{"formula": "Sn2InBr5", "sg": "I4/mcm", "xc": "r²SCAN+rVV10", "density [g/cm³]": 5.12, "energy above competing phases [meV/atom]": 0, "cohesive energy [eV/atom]": 2.94}
{"formula": "AlCuY", "sg": "Cmcm", "xc": "DFT-r2SCAN", "volume [Å³/atom]": 18.4}
{"formula": "Pt2Pd3Cs4", "sg": "P63/mmc", "xc": "DFT-r2SCAN", "formation energy [eV/atom]": 0.10}
{"formula": "CdTe", "sg": "Pm-3n", "experiment": "CdTe (ZnS type (cubic), F-43m): density = 5.858 g/cm³ (powder, 301 K, X-ray diffraction); CdTe (β, F-43m): cohesive energy = 2.08 eV per atom (298 K)", "xc": "DFT-PBE", "density [g/cm³]": 4.42, "energy above competing phases [meV/atom]": 82, "cohesive energy [eV/atom]": 1.96}
{"formula": "PtMg2O4", "sg": "Imma", "xc": "DFT-HSE06", "theoretical least direct gap [eV]": 2.92}
{"formula": "AgCs2F6", "sg": "Cmcm", "xc": "DFT-r2SCAN", "remark": "the magnetic order is undecided", "largest atomic moment [μB]": 0.37, "magnetisation [T]": 0.07, "lead of parallel spins over the best other order [meV per magnetic atom]": 0.0}
{"formula": "BiInSe3", "sg": "Pnma", "xc": "r²SCAN+rVV10", "formation energy [eV/atom]": -0.56}
{"formula": "SrBr2", "sg": "Pnma", "experiment": "volume = 37.65 Å³/atom (diffraction)", "xc": "r²SCAN+rVV10", "volume [Å³/atom]": 37.2}
{"formula": "ULiKF8", "sg": "I-4", "xc": "r²SCAN+U", "formation energy [eV/atom]": -3.33}
{"formula": "half-Heusler SnRhTa", "xc": "GLLB-SC", "theoretical excess of the least direct gap over the band gap in GLLB-SC [eV]": 0.32}
{"formula": "Zr3YN4", "sg": "P4/mmm", "xc": "DFT-r2SCAN", "shear modulus [GPa]": 156.6, "Young's modulus [GPa]": 384}
{"formula": "Rh2NiO4", "sg": "Imma", "xc": "r²SCAN+U", "density [g/cm³]": 7.09}
{"formula": "AlP3O9", "sg": "Pnma", "xc": "r²SCAN+rVV10", "formation energy [eV/atom]": -2.56}
{"formula": "Ti6Ca6GeF40", "sg": "P1", "xc": "r²SCAN+U", "density [g/cm³]": 2.63, "energy above competing phases [meV/atom]": 4}
{"formula": "Al3Zn4Nb3", "sg": "Cmmm", "xc": "DFT-r2SCAN", "formation energy [eV/atom]": -0.32}
{"formula": "NH4HPCl3", "sg": "P21", "xc": "r²SCAN+D4", "volume [Å³/atom]": 15.6}